DFT results

[SevenNet-0 (machine-learned potential)] AgFe2SbTe4 in Aem2, (001) biaxial strain, ε = +2.4%: ΔE vs. the undeformed cell = 1.616 meV per atom, mean in-plane stress (negative in compression) = 0.438 GPa
[r2SCAN+D3(BJ)] C10H10O2S2 in C2/c, +1.5% biaxial strain in (010), no Poisson relaxation (remark: doubtful): reciprocal of the direction-averaged inverse hole effective mass = 3.658 m₀
[MACE-MPA-0+D3(BJ) (machine-learned potential)] SO2 in Aea2, +2% uniaxial deformation along [010]: ΔE vs. the undeformed cell = 0.286 meV per atom, applied uniaxial stress (σ > 0 for tension) = 0.251 GPa
[LDA] BaGa2Se4 in Cccm: reciprocal of the direction-averaged inverse hole effective mass = 0.624 m₀
[HSE] rocksalt SrO, (110) biaxial strain, ε = +2%: calculated band gap = 4.69 eV [experiment: unstrained SrO (Fm-3m): band gap 5.8 eV]
[BEEF-vdW] BeCu2SiSe4 in Pmm2: total energy with respect to the I-42m-ordered phase = 32.18 meV per atom
[MS0] CsZn4P2As in P4/mmm: cell volume per atom = 22.1 Å^3/atom
[GGA-PBEsol] IrPd4Zn5 in P4/mmm: cell volume per atom = 13.6 Å^3/atom
[PET-OMat-S (machine-learned potential)] PbBeZnSe3 in P3m1: lowest zone-centre optic mode frequency (negative when imaginary) = 22.84 cm⁻¹
[GGA-PBEsol] AgCd2SbSe4 in Cm: calculated band gap = 1.01 eV
[r²SCAN] Au in Fm-3m, +1.5% biaxial strain in (111), no Poisson relaxation: mean distance to the closest neighbouring atom = 2.932 angstrom, shortest bond length from Au to its first coordination sphere = 2.932 angstrom, distance from Au to its farthest first-shell neighbor = 2.961 angstrom
[HSE06+D3(BJ)] C5H10CdN4O4S2 in P212121, at 2 GPa: calculated band gap = 5.22 eV
[r2SCAN+D3(BJ)] CI4 in I-42m: cell volume per atom = 37.4 Å^3/atom
[GGA-PBEsol] Ca2PdAu3Al2 in P3m1: C33 = 73.40 GPa, C44 = 36.61 GPa, VRH Poisson's ratio = 0.304, longitudinal sound velocity vl (polycrystalline) = 3.616 km s⁻¹, transverse sound velocity vt of the polycrystalline aggregate = 1.917 km s⁻¹, Debye temperature from elastic constants = 235.8 K
[r²SCAN] YPd2Zn in R-3m: cell volume per atom = 18.6 Å^3/atom
[PET-OMat-S (machine-learned potential)] anti-K2NiF4-type Ca4Bi2O, (100) biaxial strain, ε = +3%: ΔE vs. the undeformed cell = 12.78 meV per atom, mean in-plane stress (negative in compression) = 2.399 GPa
[LDA] IrCuO4 in Cmmm (remark: doubtful): cell volume per atom = 9.9 Å^3/atom
[r²SCAN] CaGe4O9 in C2, (010) biaxial strain, ε = +1%: electron effective mass m* = 0.35 m₀
[LDA] Co7Sn in Fm-3m: spin polarization near the Fermi level = -67.64 %, highest spin magnetic moment among all atomic sites = 1.698 μ_B
[rVV10] C3H20N4O10 in Fmm2, at a pressure of 2 GPa (remark: doubtful): reciprocal of the direction-averaged inverse hole effective mass = 5.604 m₀
[MACE-MPA-0 (machine-learned potential)] MoCu2 in I4/mmm: cell volume per atom = 13.3 Å^3/atom
[r²SCAN] Fe2Rh5Ni in I4/mmm (remark: doubtful): net magnetic moment μ = 0.00 μB per atom
[GGA-PBEsol] Ge2SiN4 in I-42d, +2% uniaxial strain along [001]: calculated band gap = 2.59 eV
[MACE-MPA-0 (machine-learned potential)] SiO2 in P6322: cell volume per atom = 16.3 Å^3/atom [experiment: SiO2 (P3221): volume 12.56 Å³/atom (298 K, diffraction)]